Computed values

monoclinic ZnCo3F8 (space group #10) by r2SCAN -> net magnetization 0.75 μ_B/atom
orthorhombic FeNi (space group #59), (100)-oriented surface, 7.5 Å film by r2SCAN -> net magnetization 1.84 μ_B/atom
monoclinic Co3Cl5Br (space group #8) by rev-vdW-DF2 -> net magnetization 1.00 μ_B/atom
CuO, (101) film, about 8 Å thick, with Se for the outermost O by r2SCAN -> net magnetization 0.10 μ_B/atom
tetragonal YPrH6 (space group #123) by PBEsol+U -> net magnetization 0.29 μ_B/atom
orthorhombic NiFeB (space group #46), (010)-oriented surface, 5.0 Å film by PBEsol -> net magnetization 0.85 μ_B/atom
orthorhombic Co2Si, (010)-oriented surface, 7.4 Å film by PBE -> net magnetization 0.55 μ_B/atom
monoclinic MoFeSi2 (space group #4), (100)-oriented surface, 9.3 Å film by PBEsol -> net magnetization 0.26 μ_B/atom
orthorhombic CuNa2O2 (space group #71), (010)-oriented surface, 6.8 Å film by r2SCAN -> net magnetization 0.20 μ_B/atom
Mn2CdSi (space group P4/mmm), (110) surface, 7.7 Å film by PBEsol -> net magnetization 1.24 μ_B/atom
Ni3Pt2Co, (100) surface slab, about 13 Å thick (on the ordered crystal's own axes) by PBE -> net magnetization 0.80 μ_B/atom
Co (space group Fd-3m) by PBE -> net magnetization 1.76 μ_B/atom; vs experiment: Co (P63/mmc): saturation moment per atom = 1.71 μB
CoAgAl2 (space group P4mm), (110) surface, 9.0 Å film by PBEsol -> net magnetization 0.10 μ_B/atom
tetragonal CoCuBaAs2 (space group #119), (100)-oriented surface, 4.1 Å film by PBE (remark: doubtful) -> net magnetization 0.03 μ_B/atom
L10 CoPt (space group P4/mmm), (110) surface, 9.4 Å film by PBE -> net magnetization 1.18 μ_B/atom
RuWO4, (100) surface slab, about 10 Å thick ({110} on the underlying tetragonal axes), with Se for the outermost O by LDA -> net magnetization 0.10 μ_B/atom
orthorhombic ScGdSi2 (space group #38), (110)-oriented surface, 8.4 Å film by r2SCAN -> net magnetization 1.87 μ_B/atom
PdMnGe, (10-10) surface slab, about 10 Å thick by PBEsol -> net magnetization 1.18 μ_B/atom
FeCo, (110) surface slab, about 10 Å thick, with Mo for the outermost Fe by r2SCAN -> net magnetization 1.81 μ_B/atom
rhombohedral IrCdSr3O6 (space group #167) by PBEsol -> net magnetization 0.09 μ_B/atom
Mn2CoNi (space group P4/mmm), (110) surface, 8.1 Å film by PBE -> net magnetization 2.08 μ_B/atom
GdNiSi (space group P4/nmm), (100) surface, 6.0 Å film by PBEsol -> net magnetization 2.41 μ_B/atom
tetragonal MnRbTe2 (space group #119), (100)-oriented surface, 6.5 Å film by AM05 -> net magnetization 1.00 μ_B/atom
Cr, (111) film, about 11 Å thick, with Co for the outermost Cr by PBEsol -> net magnetization 0.19 μ_B/atom